Computed values

2H-MoSe2 (space group P63/mmc) / rev-vdW-DF2 / formation energy -0.67 eV atom⁻¹; vs lab value: formation enthalpy = -234.4 kJ/mol (298 K, fluorine combustion calorimetry)
Zr3Ru5SiSb2 (space group P3m1) / r2SCAN / modulus of rigidity 96 GPa / modulus of elasticity 248 GPa
BiTiSe2 (space group #166) / r2SCAN+rVV10 / modulus of rigidity 20 GPa / modulus of elasticity 54 GPa
PtGeSe (space group #29) / r2SCAN+rVV10 / volume 18.4 Å3/atom; vs lab value: volume = 18.24 Å³/atom (diffraction)
Mg3Al4N6 (space group #164) / evGW0 / computed band gap 2.41 eV
MgThV2O8 (space group #4) / r2SCAN+U / modulus of rigidity 36 GPa / modulus of elasticity 87 GPa
TlRuI3 (space group #62), (101) facet / r2SCAN+rVV10 / surface formation energy 0.28 J m-2
Ag2Mg2CdTe4 (space group P-3m1), temperature: 300 / self-consistent phonons (a learned potential corrected by r2SCAN+rVV10, on DFT's structure as the potential relaxed it when warm) / static frequency of the softest supercell mode at 300 K from SCPH with an r2SCAN-corrected MLIP 9 cm⁻¹ / static-limit frequency of the lowest-lying mode that doubles the unit cell, from SCPH at 300 K with a machine-learned potential corrected to the r2SCAN level 9 cm⁻¹ / static SCPH frequency of the lowest zone-center optical mode at 300 K using an r2SCAN-corrected MLIP 31 cm⁻¹ / static frequency of the softest zone-centre optic mode, when that mode is polar, from SCPH at 300 K using an r²SCAN-corrected interatomic potential 31 cm⁻¹ / SCPH anharmonicity parameter σ at T = 300 K with an interatomic potential corrected to the r2SCAN+rVV10 level 0.39 / mean atomic volume at 300 K by SCPH with an r²SCAN-corrected machine-learned force field 26.24 Å3/atom
Sc2TcNi (space group Fm-3m), (110) surface, no spin / r2SCAN+rVV10 / surface formation energy 2.15 J m-2
Li3Pt4Ge (space group Im-3m) / r2SCAN / volume 13.0 Å3/atom
HfZrAl5Si (space group Pmm2) / r2SCAN / formation energy -0.46 eV atom⁻¹
LuBeCrO4 (space group #62) / r2SCAN / modulus of rigidity 89 GPa / modulus of elasticity 232 GPa
cubic spinel zinc gallate, carriers: electrons / full matrix elements in PBEsol, on HSE06's bands / μn computed using full matrix elements 370 cm2/V·s
TiNb2C3 (space group #164) / r2SCAN with the coupling to phonons / r2SCAN Sommerfeld coefficient 7.78 mJ/(mol K²)
LuB (space group R-3m), spin-orbit: if heavy / Eliashberg theory (on r2SCAN's linear response, with PBEsol's spin-orbit correction) / coherence length ξ of the defect-free superconductor from r2SCAN, with any correction for spin-orbit interaction 1074 nm / electron–phonon coupling constant times mean square phonon energy (r2SCAN, including any spin–orbit correction) 599 meV²
Ni2CrWO8 (space group #51) / r2SCAN / formation energy -1.77 eV atom⁻¹
LiMgCr(PO4)2 (space group #8), temperature: 300 / HSE06 (remark: without scattering by spins) / largest eigenvalue of the κl tensor at 300 K (HSE06 + BTE) 9.40 W m⁻¹ K⁻¹ / direction-averaged LTC in the isotopically pure limit at 300 K (phonon BTE at the HSE06 level) 7.85 W m⁻¹ K⁻¹ / κL along a at 300 K (HSE06, BTE) 8.90 W m⁻¹ K⁻¹ / HSE06-BTE κl ∥ b at 300 K 9.40 W m⁻¹ K⁻¹ / phonon thermal conductivity along c at 300 K from Boltzmann transport calculations with the HSE06 hybrid functional 5.12 W m⁻¹ K⁻¹
Pd4Au5 (space group #12) / r2SCAN / modulus of rigidity 44 GPa / modulus of elasticity 122 GPa
Sc9Ti4N14 (space group #2), (03-1) facet / r2SCAN / E_vac − EF 2.90 eV
Zr2TiB6 (space group #191), spin-orbit: if heavy / phonons alone in r2SCAN, at 300 K / phonon-limited electrical resistivity at 300 K 6.25 μΩ-cm / r2SCAN electron mean free path at 300 K, including any spin-orbit correction 41.8 nm
CaY4BiSe4 (space group I4/m) / r2SCAN+rVV10 / modulus of rigidity 41 GPa / modulus of elasticity 103 GPa
Cu4Al4Si7P12Se4 (space group #81) / HSE06 / formation energy -0.46 eV atom⁻¹
GdAlNb2O6 (space group C2/m), (010) surface / r2SCAN / ionization energy 3.58 eV
Nb9AuIn (space group #160) / PBEsol / formation energy 0.03 eV atom⁻¹